Task: estimate the vdW-DF-cx result for TaNb3N4O4 (Cm).
Answer: volume 13.5 A^3/atom

Q: What does PBE give for Hf5CP4 (I4/m)?
A: The volume is 17.0 A^3/atom.

Task: estimate the PBE result for titanium(II) selenide (Pnma).
Answer: volume 17.6 A^3/atom
As measured, TiSe (Pnma) has a volume of 17.56 Å³/atom (diffraction).

Q: What does PBEsol give for L11 NiCu?
A: The volume is 10.7 A^3/atom.

Q: What does PET-MAD-S 1.6 (machine-learned potential) give for alpha-Sn (Fd-3m)?
A: The volume is 35.6 A^3/atom.
In experiments on Sn (Fd-3m), the volume is 34.19 Å³/atom (diffraction).

Q: What does Stillinger-Weber (force field) give for Zn2Cd4Se3Te3 (Cm)?
A: The volume is 28.9 A^3/atom.

Q: What does PBE+D3(BJ) give for WMoS2Se2 (Cm)?
A: The volume is 18.6 A^3/atom.

Task: estimate the PET-OMat-S (machine-learned potential) result for LaIr2As2 (P4/nmm).
Answer: volume 19.0 A^3/atom

Task: estimate the MACE-MPA-0+D3(BJ) (machine-learned potential) result for ordered PbGe0.5Si0.5O4 (I-4).
Answer: volume 11.2 A^3/atom

Q: What does PET-OMAD-S (machine-learned potential) give for ordered Cd0.2Zn0.8Te (I-4m2)?
A: The volume is 29.2 A^3/atom.

Q: What does r²SCAN give for TiNbGe4 (F222)?
A: The volume is 16.0 A^3/atom.

Task: estimate the BLYP result for Zn4SO3 (P-43m).
Answer: volume 14.6 A^3/atom

Task: estimate the PBEsol result for europium difluoride (Fm-3m).
Answer: volume 15.8 A^3/atom
Experimentally, it has a volume of 16.23 Å³/atom (diffraction).

Task: estimate the PBEsol result for Ce2NAs (R-3m).
Answer: volume 19.8 A^3/atom

Task: estimate the r²SCAN result for SC16 aluminium arsenide.
Answer: volume 21.1 A^3/atom
When AlAs (F-43m) is measured, the volume is 22.67 Å³/atom (diffraction).

Q: What does PBE give for AsVO4 (Cmcm)?
A: The volume is 12.1 A^3/atom.